Calculated properties

Formula	Space group	measured	Functional	Remark	Result
Fe₅SiB₂	I4/mcm, No. 140	saturation moment per atom = 1.169 μB (tetragonal Cr5B3-type, powder, 10 K, M(H) magnetisation)	r²SCAN	-	highest magnetic moment on any atom 2.57 Bohr magnetons; Js 1.664 T; magnitude of the spin polarisation P at the Fermi energy 38 %; FM stabilisation energy against the most favourable competing order 32 meV per magnetic atom
Ba₄O₃	R3̄m, No. 166	-	r²SCAN	-	first-step mass gain due to Ni uptake 14.7 %
tetragonal Nb₃Si₂(111) with a tetragonal Sn(100) overlayer	-	-	r2SCAN+rVV10	-	work of separation W_sep 2.64 J/m2; closest atomic contact across the interface 2.70 angstrom; contact potential difference Φ(Sn) − Φ(Nb₃Si₂) 0.0444 eV
monolayer WSSe (Se side down) on Sn(100)	-	-	r2SCAN+rVV10 with HSE06 band edges	this method failed a lab check: a barrier's change between two contacts, against spectra	ΦBn 1.02 eV; ΦBp 0.910 eV
SiO₂(100) [P4₁2₁2] on cubic Sc₄C₃(110), coincidence cell 2	-	-	r2SCAN+rVV10 with HSE06 band edges	-	barrier height for holes going from SiO₂ to Sc₄C₃ -5.22 eV; barrier height for electrons going from Sc₄C₃ to SiO₂ 1.37 eV
hexagonal ScAl₃C₃(0001) with an orthorhombic Hf₃AlN(001) overlayer	-	-	r2SCAN+rVV10	this method failed a lab check: work of separation	work of separation W_sep 2.77 J/m2
hexagonal Be(101̄0) with a hexagonal Hf(101̄1) overlayer, coincidence cell 2	-	-	r2SCAN+rVV10	-	work of separation W_sep 3.77 J/m2; closest atomic contact across the interface 2.42 angstrom; contact potential difference Φ(Hf) − Φ(Be) -0.539 eV
trigonal Te(101̄0) on monoclinic YNbO₄(010)	-	-	r2SCAN+rVV10 with HSE06 band edges	-	barrier height for holes going from Te to YNbO₄ 3.78 eV; barrier height for electrons going from YNbO₄ to Te -0.992 eV
monoclinic LaNbO₄(221̄) on rhombohedral InSe(0001)	-	-	r2SCAN+rVV10 with HSE06 band edges	-	barrier height for holes going from LaNbO₄ to InSe -2.16 eV; barrier height for electrons going from InSe to LaNbO₄ 1.98 eV
kesterite-type Cu₂ZnGeTe₄(100) with an emplectite BiCuS₂(001) overlayer	-	-	r2SCAN+rVV10	-	work of separation W_sep 0.312 J/m2; closest atomic contact across the interface 2.26 angstrom; interfacial dipole energy 0.235 eV
hexagonal GaN(101̄0) with a tetragonal MoO₂(100) overlayer	-	-	r2SCAN+rVV10	this method failed a lab check: work of separation	work of separation W_sep 0.810 J/m2
β-In₀.₅Al₁.₅O₃/β-Ga₂O₃ interface grown on β-AlIn₀.₂₅Ga₀.₇₅O₃(2̄01)	-	-	a dielectric-dependent hybrid+SOC	this method failed a lab check: barrier for holes	barrier height for holes going from β-In0.5Al1.5O3 to β-Ga2O3 -0.0367 eV
InGeSe	R-3m	-	HSE06 with spin-orbit coupling where it matters, over all directions	-	CBM effective mass 0.08 m₀
KTaO3/KNb0.75Sb0.25O3 on KNb0.75Sb0.25O3(001)	-	-	a dielectric-dependent hybrid+SOC	this method failed a lab check: barrier for electrons	barrier height for electrons going from KTaO₃ to KNb₀.₇₅Sb₀.₂₅O₃ -0.576 eV
LiTiAl₆	Fm3̄m, No. 225	-	r²SCAN	-	formation energy -0.24 eV/atom
Nb₄B₃C₂	Cmcm, No. 63	volume = 10.55 Å³/atom (diffraction)	r²SCAN	-	volume 10.6 Å³/atom